DFT results

With LAK, we obtain for Si2Ge3C (Imm2) (at 5 GPa) (remark: doubtful: the gap is so narrow that the bands may be crossed or inverted) a calculated smallest direct gap of 0.633 eV.
Calculations on tetragonal WIrCu (#129) with HSE06 hybrid DFT yield a density of states N(E) averaged over approximately E_F ± 0.2 eV of 0.496 states/eV per atom.
Calculations on monoclinic Sr4SnPbO8 (#12) with SevenNet-0 (machine-learned potential) yield a wavenumber of the lowest-lying optical phonon at the Brillouin zone centre (negative if imaginary) of -70.42 cm⁻¹.
When unstrained TiCo2Ga (Fm-3m) is measured, the saturation moment per atom is 0.188 μB (at 4.2 or 5 K). With r2SCAN meta-GGA, we obtain for L21 TiCo2Ga (+4.5% biaxial strain in the (001) plane) a net magnetic moment μ of 0.26 Bohr magnetons per atom.
Measurements on TiCo2Al (Fm-3m) find an ordered moment of 0.35 μB (for Co). Calculations on Heusler TiCo2Al (Fm-3m) with r2SCAN+SOC yield a density of states N(E) averaged over approximately E_F ± 0.2 eV of 0.296 states/eV per atom, a largest single-site spin moment (m_max) of 0.809 μ_B and a maximum absolute site-resolved orbital moment m_orb of 0.017 μ_B.
Calculations on trigonal GaAl2PAs2 (#156) (at 2 GPa) with DD-r2SCANH yield a calculated smallest direct gap of 2.566 eV.
Calculations on NbPt (P4/mmm) with HSE06 hybrid DFT yield a second-order elastic constant C13 of 167.9 GPa, a second-order elastic constant C33 of 457.3 GPa, a second-order elastic constant C44 of 167.8 GPa, a Poisson's ratio (Voigt–Reuss–Hill average) of 0.276, a polycrystalline P-wave velocity of 5.392 km s⁻¹ and a transverse acoustic velocity v_T in polycrystalline form of 3.001 km s⁻¹.
With r2SCAN meta-GGA, we obtain for TaCu (Pnma) (on the lattice of TaIr) an average nearest-neighbor distance ⟨d_NN⟩ of 2.685 Å and an average nearest-neighbor distance at the 12-coordinate Cu site of 2.840 Å.
Experiment gives unstrained Bi3S3O2 (I4/mmm) a volume of 20.31 Å³/atom (diffraction). With HSE06+D3(BJ), we obtain for tetragonal Bi3S3O2 (#139) (-1.5% uniaxial strain along [100]) a V/N of 19.7 Å³/atom.
Calculations on orthorhombic Ga4N3As (#25) with HSEsol yield a V/N of 13.3 Å³/atom.
Calculations on rhombohedral Mo2SSe2Te (#160) (-2.4% biaxial strain in the (0001) plane) with rVV10 yield a V/N of 21.0 Å³/atom.
Calculations on Nb3Pd (Cmmm) with HSE06 hybrid DFT yield a Fermi-surface average of v_F of 5.148 10⁵ m/s.